DFT results

Calculations on Ba2CdPoO6 (space group Fm-3m, No. 225) with DFT-HSE06 yield a calculated largest gap near EF of 1.520 eV and a calculated electronic gap between occupied and empty levels of 1.106 eV.

With SG4, we obtain for a tin-on-phosphorus substitution (Sn_P) (next to 4 Al) in In2Al3P3As2 (space group Cm, No. 8) (16.7% Sn) a calculated largest gap near EF of 0.626 eV and a calculated electronic gap between occupied and empty levels of 0.000 eV.

Calculations on V2MnBr6 (space group C2/m, No. 12) with DFT-HSE06 (remark: not the ground state) yield a calculated largest gap near EF of 3.406 eV, a calculated electronic gap between occupied and empty levels of 3.406 eV and a largest on-site spin moment of 4.664 μB.

Calculations on Pb substituting for Au (site 2 of 2) in ScAuO3 (space group Cmmm) (1 in 6) with DFT-HSE06 (remark: doubtful: the cell isn't fully relaxed) yield a calculated largest gap near EF of 2.529 eV and a calculated electronic gap between occupied and empty levels of 0.000 eV.

Calculations on an arsenic-on-selenium substitution (As_Se) in CsNa2SbSe4 (space group I-42m, No. 121) (1 in 16) with DFT-HSE06 yield a calculated largest gap near EF of 1.342 eV, a calculated electronic gap between occupied and empty levels of 1.342 eV, a M_tot per cell of 1 μB and a largest on-site spin moment of 0.482 μB.

With RS-DDH, we obtain for In3Ga2AlAs6 (space group P1, No. 1) a calculated largest gap near EF of 0.729 eV and a calculated electronic gap between occupied and empty levels of 0.729 eV.

Calculations on an arsenic-on-nitrogen substitution (As_N) (site 2 of 4) in Sc5InN6 (space group Pmmm, No. 47) (1 in 12) with DD-r²SCANH yield a calculated largest gap near EF of 1.235 eV and a calculated electronic gap between occupied and empty levels of 1.235 eV.

With DFT-HSE06, we obtain for Te substituting for I (site 2 of 5) in Y6NiI10 (space group P-1) (10% Te) a calculated largest gap near EF of 1.220 eV, a calculated electronic gap between occupied and empty levels of 0.730 eV, a M_tot per cell of 1 μB and a largest on-site spin moment of 0.182 μB.

Calculations on γ-H2CdO2 with DFT (LDA) yield a calculated largest gap near EF of 1.514 eV and a calculated electronic gap between occupied and empty levels of 1.514 eV. When H2CdO2 (P-3m1) is measured, the band gap is 4.45 eV (nanostructure, 40 nm, optical absorption).

Calculations on a neutral Mg-on-Zn antisite (site 1 of 4) in MgHgZn4S6 (space group P3m1) (36-atom cell) with PBEsol+D3(BJ) yield a calculated largest gap near EF of 1.135 eV and a calculated electronic gap between occupied and empty levels of 1.135 eV.

With DFT-PBEsol, we obtain for a sodium-on-potassium substitution (Na_K) in cubic K2LiAlH6 (1 in 8) a calculated largest gap near EF of 2.325 eV and a calculated electronic gap between occupied and empty levels of 2.325 eV.

With DFT-HSE06, we obtain for a neutral oxygen vacancy (V_O) (site 1 of 3) in Ti2N2O (space group P1, No. 1) (30-atom cell) a calculated largest gap near EF of 1.406 eV and a calculated electronic gap between occupied and empty levels of 0.525 eV.

With DSH, we obtain for a neutral C interstitial in CsRbPtC2 (space group P3m1) (30-atom cell) (remark: doubtful) a calculated largest gap near EF of 1.714 eV and a calculated electronic gap between occupied and empty levels of 1.714 eV.

Calculations on C substituting for O (next to 2 Ga and 1 Ta) in wolframite-type GaTaO4 (space group P2/c) (1 in 16) with DFT-PBEsol yield a calculated largest gap near EF of 2.021 eV and a calculated electronic gap between occupied and empty levels of 2.021 eV. Experiment gives undoped GaTaO4 (P2/c) a band gap of 4.61 eV (powder, diffuse reflectance).

With DFT (LDA), we obtain for a potassium-on-strontium substitution (K_Sr) in SrBi2O4 (space group C2/m, No. 12) (1 in 4) a calculated largest gap near EF of 2.239 eV and a calculated electronic gap between occupied and empty levels of 0.142 eV.

Calculations on Ge2SnF8 (space group C2/m, No. 12) with B3PW91 yield a calculated largest gap near EF of 4.995 eV and a calculated electronic gap between occupied and empty levels of 4.995 eV.

With DFT-r2SCAN, we obtain for InSiTe3 (space group P-31m, No. 162) a calculated largest gap near EF of 0.668 eV and a calculated electronic gap between occupied and empty levels of 0.668 eV.

Calculations on Zr substituting for Y in YHOS (space group P21/m) (1 in 8) with DFT-r2SCAN yield a calculated largest gap near EF of 2.408 eV and a calculated electronic gap between occupied and empty levels of 0.341 eV.

Calculations on V substituting for Ti in Cs2TiP2 (space group Ibam) (1 in 6) with DFT-HSE06 yield a calculated largest gap near EF of 0.760 eV, a calculated electronic gap between occupied and empty levels of 0.760 eV, a M_tot per cell of 1 μB and a largest on-site spin moment of 0.941 μB.

Calculations on Na2AgTlF6 (space group R3, No. 146) with DFT-HSE06 yield a calculated largest gap near EF of 3.056 eV and a calculated electronic gap between occupied and empty levels of 3.056 eV.

With r²SCAN0, we obtain for Ca2AlBiO6 (space group P21/c) (remark: doubtful) a calculated largest gap near EF of 4.264 eV.

With DD-RSH-CAM, we obtain for tungsten(VI) oxide (space group P-421m, No. 113) a calculated largest gap near EF of 3.306 eV and a calculated electronic gap between occupied and empty levels of 3.306 eV. In experiments on WO3 (P21/c), the band gap is 2.7 eV (n-type).

Calculations on a tellurium-on-silicon substitution (Te_Si) (site 4 of 5) in 15R-silicon carbide (1 in 35) with DFT-PBEsol yield a calculated largest gap near EF of 1.514 eV and a calculated electronic gap between occupied and empty levels of 0.000 eV. Experimentally, undoped SiC (15R, R3m) has a band gap of 3.0 eV (indirect).

Calculations on a sheet of Hf2ZrSe6 with DFT-HSE06 yield a calculated largest gap near EF of 1.374 eV and a calculated electronic gap between occupied and empty levels of 1.374 eV.